formula	space group	case	functional	remark	result	experimental value
C₁₈H₈N₄O₂	No. 12	-	r²SCAN+D3(BJ)	-	harmonic mean of the directional hole effective masses 1.925 m0	-
InAlP₂	No. 115	-	HSE06@PBE	-	theoretical band gap Eg 2.26 eV	In0.5Al0.5P (zincblende random alloy, F-43m): smallest direct gap 2.6 eV (film, low-temperature optical absorption)
B₇N₃As₂Sb₂	No. 160	-	WC	-	density of states within about 0.4 eV of the Fermi energy 0.106 states/eV per atom	-
Sn6CuTeSe	P-6	-	r2SCAN	-	ρ_calc 6.860 g/cm^3; nearest-neighbor distance averaged over all atoms 2.953 angstrom; unit cell dimension a 8.202 angstrom; unit-cell parameter c 4.082 angstrom; average distance from the Sn site to its first coordination shell 3.351 angstrom	-
Fe3Al	I4/mmm	-	vdW-DF-cx	-	magnetic moment 1.44 μ_B/atom	Fe3Al (Fm-3m): saturation moment per atom 1.3 μB
full-Heusler Co₂FeSi	-	-	PBEsol	-	density of states within about 0.4 eV of the Fermi energy 1.183 states/eV per atom; spin polarization P close to the Fermi level -68.64 %; maximum local spin moment 2.651 Bohr magnetons	ordered moment 2.6 μB (L2_1 full Heusler, for Fe, 300 K, XMCD at L2)
Ti₂Cr₂C₃	No. 166	-	PBEsol	doubtful: the cell is unstable against strain in DFT	single-crystal elastic constant C11 408.4 GPa; single-crystal elastic constant C12 161.5 GPa; single-crystal elastic constant C13 131.4 GPa; single-crystal elastic constant C33 349.6 GPa; single-crystal elastic constant C44 -29.45 GPa	-
CuFeBr₂I₂	No. 1	biaxial ε∥ = +1%, (010) plane	PBEsol	-	harmonic mean of the directional hole effective masses 1.194 m0; maximum local spin moment 3.472 Bohr magnetons; total energy per atom referenced to zero strain 0.393 meV/atom; avg. in-plane stress (+ = tension) 0.197 GPa	-
Mg₃S₂Te	No. 186	-	GAM	doubtful: it includes the strain energy of another functional's geometry	formation enthalpy -0.79 eV/atom	-
FeNi3S4	P-43m	+3% biaxial strain in the (001) plane, other dimensions held	PBEsol	-	total energy per atom referenced to zero strain 10.98 meV/atom; avg. in-plane stress (+ = tension) 3.780 GPa	-
ZrNH	No. 216	-	OFR2	-	V/N 10.4 Å³/atom	-
Pt₄Te₃Se₅	No. 6	-	HSE06	-	theoretical band gap Eg 0.00 eV	-